Compound  Space group  System  Theory  Remark  Result  observed
Rb2Pd(BrO3)6  R-3, rhombohedral  -  r2SCAN  -  calculated band gap E_g 2.4 eV  -
Ta11Al4  P2/m, monoclinic  (20-1)-oriented surface  r2SCAN  -  E_surf 2.6 J m-2  -
Mn2Pd9Tl  P4/mmm, tetragonal  (113)-oriented surface, slab: large  r2SCAN  -  oxygen adsorption energy calculated with the r²SCAN functional 0.69 eV; E_ads of CO (r2SCAN) -1.95 eV; r2SCAN adsorption energy of O relative to that of CO 2.64 eV  -
Pt2SnSi2  P63/mmc, hexagonal  -  r2SCAN  -  compression modulus 156 GPa  -
Hf6In2N  P-3m1  -  r2SCAN  -  density 12.43 g/cm^3; energy above the convex hull of competing phases 37 meV atom⁻¹; atomization energy per atom 5.89 eV/atom; DOS at the Fermi level 0.62 per eV per atom  -
BaAu2As4  Fddd  -  r2SCAN+rVV10  -  net magnetization 0.0 μB per atom  -
TiMnGa2  P4/mmm  (111) surface  r2SCAN  -  WF 4.2 eV  -
Ce3GeO8  I-42m, tetragonal  -  r2SCAN (on a learned potential's structures, which DFT didn't relax again where its forces were small, with any size correction from that potential's own relaxations)  -  migration energy E_m of Cu_i along the easiest route 0.721 eV  -
La8MnIr24Ga15  Cmm2  no spin  r2SCAN  -  E_f -0.7 eV/atom  -
CsAgZrTe3  P21/m, monoclinic  (100)-oriented surface  r2SCAN+rVV10  -  E_surf 0.4 J m-2  -
La4YTe7  C2/m, monoclinic  (001)-oriented surface  r2SCAN+rVV10  -  E_surf 0.6 J m-2  -
Ti4CO  Imma, orthorhombic  -  r2SCAN  -  volume per atom 13 Å3/atom  -
Mg2HgZnSe4  I-42m, tetragonal  -  HSE06  -  calculated direct band gap 2.09 eV; calculated electronic band gap E_g with SOC included 1.96 eV  -
TaNb3V4O20  Pm, monoclinic  (010)-oriented surface  HSE06, as a correction to r2SCAN+rVV10  -  HSE06 ionisation potential (IP) 9.57 eV; depth of the HSE06 conduction band minimum below the vacuum level 6.24 eV  -
CsAuSnSe3  C2/m, monoclinic  -  r2SCAN+rVV10  -  compression modulus 17 GPa  -
KGe3As3  Pnma, orthorhombic  -  HSE06  -  calculated direct band gap 1.30 eV  -
ZnTe  P6422, hexagonal  point defect Cu_{Zn}  a hydrogen-like model (on r2SCAN+rVV10's band mass)  a hydrogen-like estimate  acceptor ionization energy 0.02 eV; deepest defect level measured from the nearest band edge 0.02 eV  -
Hg12Cd11BeO24  C2/m  -  r2SCANh  -  E_f -0.8 eV/atom  -
grossular garnet Ca3Al2Si3O12  -  -  r2SCAN  -  net magnetization 0.0 μB per atom  -
Pd5AuIn3  P63/mcm  -  r2SCAN  -  volume per atom 17 Å3/atom  -
Cu3PS4  Pmn21, orthorhombic  -  r2SCAN  -  E_f -0.4 eV/atom  -
Ce2Ni2Zn  Immm, orthorhombic  (101)-oriented surface  r2SCAN  -  WF 2.7 eV  -
Pd4B  C2/c, monoclinic  (100)-oriented surface  r2SCAN  -  WF 4.9 eV  -
Cd5TeS4  I-4m2  -  HSE06  -  volume per atom 27 Å3/atom  -
BaNd2S4  Pnma, orthorhombic  -  HSE06  -  E_f -2.3 eV/atom  -
CsBiCdTe3  Cmcm, orthorhombic  (010)-oriented surface, atoms: as cut, against: water  r2SCAN+rVV10  -  E_vac − E_VBM (semilocal DFT) 2.65 eV; electron affinity χ from a semilocal functional 1.62 eV  -
Y4BSe3  Cmmm, orthorhombic  -  r2SCAN  -  net magnetization 0.0 μB per atom  -
TiTa5  P21/m, monoclinic  -  r2SCAN  -  compression modulus 186 GPa  -
Ni2TiGe  Fm-3m, cubic  (110)-oriented surface  r2SCAN  -  r2SCAN energy change on adsorption of NH3 without dissociation -1.33 eV  -
SrAl4  I4/mmm, tetragonal  (112)-oriented surface  r2SCAN  -  WF 3.8 eV  SrAl4 (body-centred tetragonal, I4/mmm): work function 3.05 eV (film, (001) face, UPS secondary electron cutoff)
Ti53AgC27N27  P1  -  r2SCAN  -  volume per atom 10 Å3/atom  -
Sn7TaW8O32  P1, triclinic  (001)-oriented surface  r2SCAN  -  E_surf 0.6 J m-2  -